Simulation summary

| Compound | Symmetry | System | Theory | Computed E<sub>g</sub> (direct) [eV] | measured |
|---|---|---|---|---|---|
| AlBAs<sub>2</sub> | P-4m2, tetragonal | +0.8% strain applied along the [001] axis | DFT (LDA) | 0.575 | - |
| Pb<sub>5</sub>HgSe<sub>6</sub> | C2/m, monoclinic | - | DFT-HSE06 | 1.204 | - |
| reidite (ZrSiO4) | I41/a | +0.8% biaxial strain in the (001) plane | DD-PBE0 | 6.687 | - |
| chalcopyrite CuBS<sub>2</sub> | - | under biaxial strain of +3% in the (110) plane, other dimensions fixed | GW (G0W0@HSE06) | 2.939 | unstrained CuBS2 (I-42d): band gap = 3.61 eV (powder, UV-Vis diffuse reflectance) |
| YScIn<sub>2</sub>N<sub>4</sub> | I-4m2, tetragonal | under biaxial strain of +3% in the (001) plane | B1WC | 2.394 | - |
| SrCl<sub>4</sub> | P-1, triclinic | - | DFT (LDA) | 2.564 | - |
| CdSnO3 | R-3c | - | r2SCAN+rVV10 | 1.576 | CdSnO3 (Pnma): optical gap = 3.0 eV (at an unstated temperature) |
| Pb<sub>3</sub>Sn<sub>3</sub>S<sub>2</sub>Se<sub>4</sub> | P-3m1, trigonal | ε = +2.25% along [1-100], all other strain components zero | DFT-HSE06 | 0.269 | - |
| Fr<sub>2</sub>TlInBr<sub>6</sub> | Fm-3m, cubic | - | RS-DDH | 4.022 | - |
| BaHOI | P6<sub>3</sub>mc, hexagonal | under 1.5 GPa | GW (G0W0@r2SCAN) | 6.247 | - |
| SrMg<sub>2</sub>Ti<sub>2</sub>O<sub>7</sub> | Imm2, orthorhombic | under 4 GPa | MS1 | 2.811 | - |
| BaSrF4 | P4/mmm | - | DFT-HSE06 | 8.884 | - |
| YAlN2 | P3m1 | - | SCAN | 2.900 | - |
| Al<sub>2</sub>STe<sub>2</sub> | I4<sub>1</sub>md, tetragonal | - | DD-PBE0 | 2.889 | - |
| Cs<sub>2</sub>AuCl | Cmcm, orthorhombic | - | HSE12s | 0.771 | - |
| MgZn<sub>7</sub>S<sub>6</sub>Se<sub>2</sub> | P3m1, trigonal | same cell size and shape as CdZn<sub>7</sub>S<sub>6</sub>Se<sub>2</sub> | DFT-HSE06 | 2.663 | - |